Calculated properties

[DFT-r2SCAN] Pt3Co (P4/mmm): volume = 14 Å3/atom [expt.: Pt3Co (Pm-3m): volume 14.06 Å³/atom (diffraction)]
[DFT-r2SCAN] Ni2Mg5Y (Immm): resistivity–mean free path product along the worst axis = 15.0 ×10⁻¹⁶ Ω m²
[DFT-r2SCAN] Ti3Sm2BaO10 (Cmcm): Ba 5p electron count per atom (filled states) = 5.9, VBM-referenced center of mass of the occupied Ba 5p partial DOS = -10.35 eV, Sm 5d electron count per atom (filled states) = 1.2, VBM-referenced center of mass of the occupied Sm 5d partial DOS = -2.89 eV, Ti 3d electron count per atom (filled states) = 2.0, VBM-referenced center of mass of the occupied Ti 3d partial DOS = -3.11 eV
[DFT-r2SCAN] Co3FeTi2 (P-3m1): E_f = -0.3 eV atom⁻¹